Task: estimate the PBE result for gallium aluminum nitride (GaAl<sub>5</sub>N<sub>6</sub>) in Cm, monoclinic.
Answer: unit-cell parameter a 11.49 Å, b-axis length 3.143 Å, lattice parameter c 7.432 Å and conventional unit cell angle β 104.7 degrees

Q: What does rev-vdW-DF2 give for WHfSTe<sub>3</sub> in P3m1, trigonal?
A: The electronic density of states near the Fermi level (within about 0.4 eV) is 0.450 states/eV per atom.

Q: What does PBE0@PBE give for the neutral sulfur vacancy (site 1 of 5) in W<sub>2</sub>MoS<sub>5</sub>Te in Cm, monoclinic (27-site supercell)?
A: The calculated widest band gap in the vicinity of the Fermi level is 1.462 eV and the calculated HOMO-LUMO energy gap ΔE<sub>HL</sub> is 1.462 eV.

Task: estimate the PBE result for chromium(III) fluoride in R-3c, rhombohedral.
Answer: calculated widest band gap in the vicinity of the Fermi level 1.329 eV and calculated HOMO-LUMO energy gap ΔE<sub>HL</sub> 1.329 eV

Task: estimate the r2SCAN result for the neutral oxygen vacancy (next to 1 Nb and 2 Ti) in hafnium niobium titanium oxide (HfNbTi<sub>2</sub>O<sub>8</sub>) in Pmmm, orthorhombic (36-site supercell).
Answer: avg. 1NN radial relaxation around the defect (+ outward, − inward) -0.091 Å and maximum displacement of a host atom from its unrelaxed position 0.405 Å

Task: estimate the r2SCAN+rVV10 result for an atomically thin sheet of GeBiSbTe4 in #160 (1 layer).
Answer: calculated E<sub>g</sub> 0.62 eV
In experiments on bulk GeBiSbTe4 (trigonal, R-3m), the band gap is 0.2 eV.

Task: estimate the r2SCAN result for a sheet of tantalum vanadium selenide (Ta<sub>3</sub>VSe<sub>8</sub>) in C2/m, monoclinic (2L).
Answer: calculated E<sub>g</sub> 0.00 eV

Task: estimate the r2SCAN result for the (100) surface of Pd3Ag in I4/mmm (7.8 Å film).
Answer: work function 4.97 eV

Q: What does PBEsol give for a neutral Mg vacancy (site 2 of 3) in Mg3Al2O6 in R3m (44-atom cell, from the pure elements)?
A: The defect formation enthalpy ΔH<sub>f</sub> is 8.48 eV.

Task: estimate the PBEsol result for an alpha-quartz silica(0001) slab (d<sub>slab</sub> = 9.2 Å).
Answer: CBM depth below vacuum 4.82 eV
As measured, SiO2 (amorphous) has an electron affinity of 0.9 eV (298 K).

Task: estimate the PET-OMat-S (machine-learned potential) result for the Co-Pt-Ni compound CoPt<sub>2</sub>Ni in Pmmm, orthorhombic.
Answer: V/N 13.4 A^3/atom

Q: What does HSE06@PBE give for molybdenum trioxide-II?
A: The calculated lowest direct bandgap is 4.278 eV.
Experimentally, MoO3 (orthorhombic alpha-MoO3, Pnma) has a smallest direct gap of 3.2 eV (nanostructure, diffuse reflectance spectroscopy).

Task: estimate the PBE result for a neutral Ag vacancy (site 1 of 4) in Ag6SnSb in Pmm2 (32-atom cell).
Answer: avg. 1NN radial relaxation around the defect (+ outward, − inward) -0.036 Å and maximum displacement of a host atom from its unrelaxed position 0.084 Å

Q: What does HSE06@PBE give for a sheet of Bi3SbS2TeSe3 in Cm (1 layer) (remark: doubtful)?
A: The IP is 6.25 eV.

Task: estimate the PBE result for Ge substituting for Sb in a sheet of ScSbSTe2 (25% Ge) (remark: doubtful).
Answer: work function 4.63 eV

Q: What does r2SCAN0 give for Ga substituting for Zn (site 5 of 6) in Zn3SeTe2 in P3m1 (5.56% Ga)?
A: The calculated HOMO-LUMO energy gap ΔE<sub>HL</sub> is 0.000 eV.

Task: estimate the PBEsol result for the neutral zirconium vacancy (site 2 of 2) in zirconium tungsten carbide (Zr<sub>4</sub>WC<sub>5</sub>) in R-3m, rhombohedral (30-atom supercell, elemental reference states).
Answer: defect formation enthalpy ΔH<sub>f</sub> 9.48 eV

Q: What does RPBE give for MoGeSi in I4mm?
A: The electronic density of states near the Fermi level (within about 0.4 eV) is 0.188 states/eV per atom.

Task: estimate the PBEsol result for lithium tetrafluoroaluminate in P-43m, cubic.
Answer: V/N 11.9 A^3/atom

Q: What does PBE give for neutral phosphorus on the indium site (site 1 of 6) in In<sub>3</sub>PAsSb in Pm, monoclinic (24-site supercell)?
A: The avg. 1NN radial relaxation around the defect (+ outward, − inward) is -0.110 Å and the maximum displacement of a host atom from its unrelaxed position is 0.151 Å.

Q: What does PBEsol+D3(BJ) give for Mg<sub>2</sub>Hg<sub>2</sub>Se<sub>3</sub>S in Fmm2, orthorhombic?
A: The V/N is 26.3 A^3/atom.

Task: estimate the LDA result for the (111) surface of Co in Fm-3m (10.0 Å film).
Answer: electronic density of states near the Fermi level (within about 0.2 eV) 1.180 states/eV per atom, spin polarization near E<sub>F</sub> -71.23 % and maximum site-projected spin moment 1.684 μB

Task: estimate the MACE-MPA-0 (machine-learned potential) result for Li<sub>2</sub>Al<sub>2</sub>Se<sub>3</sub>S in Pm, monoclinic.
Answer: G<sub>Hill</sub> 16.22 GPa, VRH-averaged elastic modulus E 41.99 GPa, highest Γ-point phonon frequency of the simulation cell 525.5 cm⁻¹ and LiAlS<sub>2</sub>–LiAlSe<sub>2</sub> mixing energy (R3m endmembers as reference) -13.81 meV per atom

Task: estimate the PBE+U result for a hafnium titanate(100) slab in C2/m, monoclinic (d<sub>slab</sub> = 6.1 Å) (remark: doubtful: it includes the strain energy of another functional's geometry).
Answer: surface energy per unit area 1.56 J m-2

Q: What does vdW-DF give for Si substituting for Ga in SrGaAl2As in P3m1 (1 in 6)?
A: The electronic density of states near the Fermi level (within about 0.4 eV) is 0.233 states/eV per atom.

Q: What does PET-OMAD-S (machine-learned potential) give for magnesium zinc selenide (MgZnSe<sub>2</sub>) in R3m, rhombohedral (remark: without LO-TO splitting)?
A: The top zone-centre optical mode is 289 cm⁻¹.

Q: What does MACE-MPA-0 (machine-learned potential) give for scandium in Fm-3m, cubic?
A: The bulk modulus K is 49 GPa.
Measurements on Sc (P63/mmc) find a bulk modulus of 56.7 GPa (298 K).

Task: estimate the LDA result for a sheet of manganese phosphorus triselenide in R-3, rhombohedral (2L) (remark: not the ground state).
Answer: net magnetic moment μ 0.89 μB per atom

Task: estimate the PBE+D3(BJ) result for a sheet of molybdenum sulfide selenide in C2/m, monoclinic (layer count 1).
Answer: CBM depth below vacuum 3.89 eV

Q: What does PBE give for tin on the indium site (site 1 of 5) in indium aluminum nitride (In<sub>5</sub>AlN<sub>6</sub>) in P3m1, trigonal (sublattice concentration 1/15)?
A: The unit-cell parameter a is 3.504 Å, the lattice parameter c is 17.16 Å, the average bond length at the dopant site (4 nearest neighbors) is 2.105 Å and the per-atom volume change ΔV/V<sub>0</sub> is 0.289 %.

Q: What does PET-OMat-S (machine-learned potential) give for Ta<sub>7</sub>NbC<sub>2</sub>N<sub>2</sub> in Pm, monoclinic?
A: The G<sub>Hill</sub> is 104.6 GPa, the VRH-averaged elastic modulus E is 274.4 GPa, the highest Γ-point phonon frequency of the simulation cell is 656.7 cm⁻¹, the Nb<sub>4</sub>CN–Ta<sub>4</sub>CN mixing energy (P21/m endmembers as reference) is -6.735 meV per atom, the ν<sub>H</sub> is 0.312 and the speed of sound (longitudinal, polycrystalline) is 5.194 km/s.

Task: estimate the MACE-MPA-0 (machine-learned potential) result for a D1a MoNi<sub>4</sub>(110) slab (d<sub>slab</sub> = 12.2 Å).
Answer: surface energy per unit area 2.75 J m-2